crystal, space group, theory, mean atomic volume [Å³ per atom], measured
TiAl2 intermetallic, "I4/mmm, No. 139", r2SCAN+SOC, 16.0, TiAl2 (Cmmm): volume = 16.09 Å³/atom (diffraction)
D022 Ni3Ta, -, DFT-LDA, 11.6, volume = 12.26 Å³/atom (diffraction)